Simulation summary

1. InGaN₂ (Cm): AK13 calculated band-gap energy 1.2 eV; vs measured: In0.5Ga0.5N (alloy, wurtzite, P63mc): band gap 1.75 eV (film, 295 K, optical absorption)
2. V₃Cr (Fm3̄m): PBEsol (remark: without LO-TO splitting) highest Γ-point phonon frequency 299 cm⁻¹
3. alpha-copper indium diselenide, +2.4% (110) biaxial strain: N12 frequency of the lowest Γ-point optical mode (negative values denote imaginary frequencies) 62.65 cm⁻¹
4. CoNi₂ (I4/mmm), -0.5% (001) biaxial strain: optB88-vdW average DOS within approximately ±0.2 eV of the Fermi level 1.028 states/eV per atom, mean Fermi speed 3.297 10⁵ m/s, spin polarisation near the Fermi level -70.34 %, maximum local spin moment 1.689 μ_B, ΔE vs. the undeformed cell 0.494 meV atom⁻¹, average in-plane stress (tensile positive) -1.485 GPa
5. SnZrCl6 (R-3): r²SCAN lattice parameter a 6.541 angstrom, lattice constant c 18.17 angstrom, density 3.128 g/cm^3, average nearest-neighbour interatomic distance 2.525 angstrom
6. W₂Ti₄C₅Si (P3m1): PET-OMat-S (machine-learned potential) (remark: doubtful: the cell is unstable against strain in DFT) elastic stiffness c44 17.54 GPa, isotropic Poisson ratio (VRH) 0.365
7. AlN (F-43m), +2% biaxial strain in the (001) plane, other dimensions held: SevenNet-l3i5 (machine-learned potential) ΔE vs. the undeformed cell 11.50 meV atom⁻¹, average in-plane stress (tensile positive) 8.300 GPa
8. Y₂Si₂S₇ (C2/m): r²SCAN density 2.828 g/cm^3, average nearest-neighbour interatomic distance 2.223 angstrom, lattice parameter a 8.704 angstrom, lattice parameter b 10.80 angstrom, lattice constant c 5.854 angstrom, lattice parameter β (conventional cell) 101.9 °
9. La2SbSe (P4/mmm): PET-OMat-S (machine-learned potential) volume 32 Å³/atom
10. Pb₂HfO₄ (P4₂/mbc): r²SCAN+rVV10 conduction-band effective mass 0.49 m_0
11. Ti3Zn2Ga (P4/mmm), +0.75% biaxial strain in the (001) plane: HSE06 (remark: without LO-TO splitting) highest Γ-point phonon frequency 251 cm⁻¹
12. Sr₂P (Pnnm): WC calculated band-gap energy 0.0 eV
13. Ag₃SbS₂Te₂ (C2): r²SCAN+SOC (remark: doubtful: it includes the strain energy of another functional's geometry) enthalpy of formation -0.1 eV/atom
14. ZrPt2Cu (I4/mmm): EAM (force field) (remark: doubtful: it relaxed to a cell whose proportions differ from the given one's by over 8%) frequency of the lowest Γ-point optical mode (negative values denote imaginary frequencies) 95.11 cm⁻¹
15. Rb3K2AgO2Te (P-4m2): r²SCAN direction-averaged optical dielectric constant 3.213, n_avg (long-wavelength limit, mean over directions) 1.792
16. YScIn2N4 (P4mm), +2% biaxial strain in the (001) plane: PBEsol (remark: without LO-TO splitting) highest Γ-point phonon frequency 629 cm⁻¹
17. Ga₄AlAs₃N₂ (C2): r²SCAN harmonic average of the effective mass of holes over crystal directions 0.881 m_0, highest zone-center phonon frequency of the computed cell 585.6 cm⁻¹, Ga₄AlN₅–Ga₄AlAs₅ mixing energy (I4̄ endmembers as reference) 180.6 meV atom⁻¹
18. LaTi₂PdAu (I4mm): MACE-MPA-0 (machine-learned potential) (remark: without LO-TO splitting) highest Γ-point phonon frequency 191 cm⁻¹
19. LiHfRhGe (F4̄3m): PET-OMAD-S (machine-learned potential) speed of sound (longitudinal, polycrystalline) 4.628 km s⁻¹, v_t (polycrystal) 2.343 km s⁻¹, elastic Debye temperature θ_D 319.4 K
20. Ir2Cu (I4/mmm): PBEsol elastic Debye temperature θ_D 379.2 K
21. TiRuPtCu (Pmmm): MACE-MPA-0 (machine-learned potential) B_0 217 GPa
22. Li₃Zr₃PdPt₂Ga₃ (Imm2): PBEsol volume 15 Å³/atom
23. SrPtPdZn (R3m): BEEF-vdW volume 23 Å³/atom
24. beta-vanadium pentoxide (P2₁/m), +2.4% (001) biaxial strain: r²SCAN+D3(BJ) ΔE vs. the undeformed cell 9.866 meV atom⁻¹, average in-plane stress (tensile positive) 5.507 GPa